Computed values

crystal	symmetry	system	method	remark	result	expt.
Y8Si11	Imm2	interstitial Si	DFT-r2SCAN	with the framework broken	interstitial silicon binding energy -0.09 eV	-
CuMnO2(100)	C2/m	-	r2SCAN+rVV10	-	E_vac − E_VBM 5.11 eV	-
ordered Cd0.5Zn0.5Se	P-4m2	-	HISS	-	theoretical HISS band gap 2.24 eV; theoretical HISS minimum direct gap minus fundamental gap 0.00 eV	Cd0.5Zn0.5Se (alloy, F-43m): band gap 2.1 eV (experimental value quoted from Adachi's 2009 compilation)
Sc2SCl2	R-3m	-	DFT-r2SCAN	-	theoretical bandgap energy 0.00 eV	-
W24Mo7Sn	Fm-3m	-	DFT-PBEsol	-	bulk modulus K 307 GPa	-
ordered BiTe0.5S2.5(130)	Cmcm	-	r2SCAN+rVV10	perhaps lowered by a distortion	surface energy σ 0.22 J/m²	-
TaNi3Ir4	I4/mmm	-	DFT-r2SCAN	-	bulk modulus K 282 GPa	-
MgIn2SnAs4	I-42m	-	r2SCAN+rVV10	-	bulk modulus K 58 GPa	-